| Compound | Symmetry | Case | lab value | Method | Result |
|---|---|---|---|---|---|
| vacancy-ordered double perovskite Cs<sub>2</sub>HfCl<sub>6</sub> | - | - | optical gap = 5.6 eV (powder, photoluminescence excitation maximum of the intrinsic 375 nm emission) | HSE | theoretical band gap 5.53 eV |
| tetragonal CaHfN<sub>2</sub> | P4/nmm | spin-paired calculation | - | r²SCAN | volume 15.7 Å³ per atom |
| orthorhombic Mg<sub>4</sub>BeSi<sub>10</sub>O<sub>25</sub> | Ccc2 | - | - | r²SCAN | volume 13.8 Å³ per atom |
| orthorhombic CaPdSb | Pnma | - | - | r²SCAN | share of sunlight that a flat surface absorbs 55 %; plasmonic quality −ε1/ε2 at 350 nm 0.00; reflectance at 350 nm 38 %; transmittance of daylight through a film 10 nm thick 45 %; contrast of the reflectance between polarisations at 350 nm 10 points; ratio of the second-greatest to the greatest of the three principal plasma energies 0.76 |
| tetragonal NaBa<sub>2</sub>(BO<sub>3</sub>)F<sub>2</sub> | P-42<sub>1</sub>m | - | - | r²SCAN | net magnetic moment 0.00 μB per atom |
| Lu2MgRh | Fm-3m | - | - | r²SCAN+rVV10 | volume 20.8 Å³ per atom |
| triclinic Na<sub>2</sub>W<sub>2</sub>O<sub>7</sub> | P-1 | gap: G0W0 | - | G0W0@r²SCAN | theoretical least direct gap by G0W0, before the exciton 6.15 eV |
| orthorhombic ordered LiI<sub>0.5</sub>Br<sub>0.5</sub> | Pna2<sub>1</sub> | - | - | r²SCAN | electronic permittivity 2.91 |